PBEsol gives BaSnZr₂O₆ in P4/mmm, No. 123 a V/N of 14.4 Å3/atom.
PBEsol gives HfSnGe₄Si₂O₁₆ in Cm, No. 8 (-1% (100) biaxial strain) a V/N of 9.6 Å3/atom.
PBE predicts that Ta3TiP4 in Pm-3m has a V/N of 16.1 Å3/atom.
Experimentally, ZnTe (F-43m) has a volume of 28.22 Å³/atom (diffraction). rSCAN predicts that ZnTe in F-43m has a V/N of 28.4 Å3/atom.
Measurements on HfSiO4 (I41/amd) find a volume of 10.73 Å³/atom (diffraction). SevenNet-0+D3(BJ) (machine-learned potential) predicts that hafnium(IV) silicate (HfSiO₄) in P312, No. 149 has a V/N of 23.2 Å3/atom.
r2SCAN+rVV10 gives H2CoO2 in P-3m1 a V/N of 7.6 Å3/atom.
AM05 predicts that ScBN₂ in P3m1, No. 156 has a V/N of 10.0 Å3/atom.
PBE gives zinc monoxide (ZnO) in P6₃mc, No. 186 a V/N of 12.4 Å3/atom.
PBEsol gives Sn₂GeSi₇ in Imm2, No. 44 a V/N of 22.8 Å3/atom.
PBEsol predicts that Co₂Pd₂Mn in R3m, No. 160 (+1.2% (0001) biaxial strain) has a V/N of 13.0 Å3/atom.
optB88-vdW gives In₄Te₂SeS in P3m1, No. 156 a V/N of 33.0 Å3/atom.
PET-MAD-S 1.6 (machine-learned potential) gives Fe4Co in R-3m (-1.2% biaxial strain in the (0001) plane) a V/N of 9.6 Å3/atom.
optB88-vdW predicts that caesium platinide (Cs₂Pt) in P6₃/mmc, No. 194 has a V/N of 39.1 Å3/atom.
rigid-ion Morse (force field) predicts that GeSiO₄ in P321, No. 150 has a V/N of 18.2 Å3/atom.
Measurements on AuCu3 (Pm-3m) find a volume of 13.08 Å³/atom (diffraction). LDA+SOC gives L12 AuCu₃ a V/N of 12.3 Å3/atom.
PBEsol+D3(BJ) gives Ga₂AlP₃ in P3m1, No. 156 a V/N of 20.1 Å3/atom.
PBEsol predicts that Sc4AlN5 in C2/m has a V/N of 10.6 Å3/atom.
Experimentally, unstrained CaFCl (P4/nmm) has a volume of 17.23 Å³/atom (diffraction). r²SCAN predicts that PbFCl-type CaFCl (+2.4% (100) biaxial strain) has a V/N of 17.7 Å3/atom.
PBE+SOC predicts that rocksalt indium(II) selenide in Fm3̄m, No. 225 (at 1 gigapascals) has a V/N of 26.1 Å3/atom.
As measured, Sc2O3 (Ia-3) at ambient pressure has a volume of 11.89 Å³/atom (296 K, diffraction). r²SCAN predicts that scandium sesquioxide (Sc₂O₃) in R3̄c, No. 167 (at 4 gigapascals) has a V/N of 11.5 Å3/atom.
Measurements on BaSi (Cmcm) find a volume of 30.97 Å³/atom (diffraction). PBEsol predicts that barium monosilicide (BaSi) in Cmcm, No. 63 has a V/N of 30.3 Å3/atom.
MACE-MPA-0 (machine-learned potential) gives Zr₄Cr₃N₇ in C2/m, No. 12 (under uniaxial strain of -1% in the [100] direction) a V/N of 10.7 Å3/atom.
PBEsol gives In₅Ga₂PAs₆ in R3m, No. 160 a V/N of 26.2 Å3/atom.
PET-OMAD-S (machine-learned potential) predicts that Al₃PAs₂ in Imm2, No. 44 (under uniaxial strain of +1% in the [010] direction) has a V/N of 22.1 Å3/atom.